Crystal	Symmetry	System	Method	Remark	Result	observed
MgZnSiO4	I212121	+0.5% uniaxial strain along [010]	rigid-ion Morse (force field)	-	volume 11.5 Å³/atom	-
L12 FePd$_3$	-	-	r2SCAN	-	magnetic moment 1.10 μB/atom	saturation moment per atom = 1.1 μB (magnetic induction)
LuTaS$_2$Se$_2$	-	2D form, biaxially strained in plane by +1%	rSCAN	doubtful	ionization potential 5.91 eV	-
delta′-Ti2N	I41/amd	+2% biaxial strain in the (100) plane, other dimensions held	PBEsol	-	mean distance to the nearest neighbour 2.050 Å; shortest distance from Ti to its first shell of neighbours 2.049 Å; longest distance from Ti to its first shell of neighbours 2.104 Å	-
MgZnZr$_4$O$_{10}$	No. 38	-	r2SCAN	-	elastic Debye temperature 488.9 K	-
ZrTa$_2$Mo$_3$C$_6$	No. 10	-	PET-MAD-S 1.6 (machine-learned potential)	-	bulk modulus 268 GPa	-
Bi2Te3	R-3m	-	revPBE+D3(BJ)	-	elastic constant C44 41.19 GPa; Poisson's ratio (Hill average) 0.233	C44 = 27.38 GPa (single crystal, 300 K)
Rb$_2$YTe$_2$F	No. 65	-	PBEsol	-	density 4.552 g/cm³; mean distance to the nearest neighbour 2.850 Å; lattice constant a 8.750 Å; lattice constant b 9.048 Å; lattice constant c 4.921 Å; mean distance from the Rb site to its 8 nearest neighbours 3.403 Å	-
Ti$_6$CN$_5$	No. 10	sheared by +1.12% between the [010] and [100] axes	PBEsol	-	mean distance to the nearest neighbour 2.098 Å; shortest distance from Ti to its first shell of neighbours 2.091 Å; longest distance from Ti to its first shell of neighbours 2.132 Å	-
TaRhRu$_2$	No. 123	-	SevenNet-0 (machine-learned potential)	-	bulk modulus 272 GPa	-
NiFe	No. 69	-	PBE	-	density of states within about 0.2 eV of the Fermi level 0.835 states/eV per atom; spin polarisation near the Fermi level -59.38 %; largest spin moment on one atom 2.666 μB	Fe0.5Ni0.5 (alloy, Fm-3m): ordered moment = 2.54 μB (single crystal, for Fe, 300 K, disordered, neutron scattering)
YInN$_2$	No. 123	-	AM05	-	volume 13.6 Å³/atom	-
B2 NiMn	No. 221	-	PET-OMat-S (machine-learned potential)	-	bulk modulus 163 GPa	-
Zr4VN5	R-3m	-	PBEsol	-	volume 11.1 Å³/atom	-
Ba$_2$HfSi$_2$O$_8$	No. 100	-	LDA	-	electron effective mass 0.49 m_e	-
CsKMgSe2	P-4m2	-	PBEsol	-	shear modulus (Hill average) 8.75 GPa; Young's modulus (Hill average) 23.54 GPa; elastic constant C11 34.46 GPa; elastic constant C12 22.44 GPa; elastic constant C13 17.32 GPa	-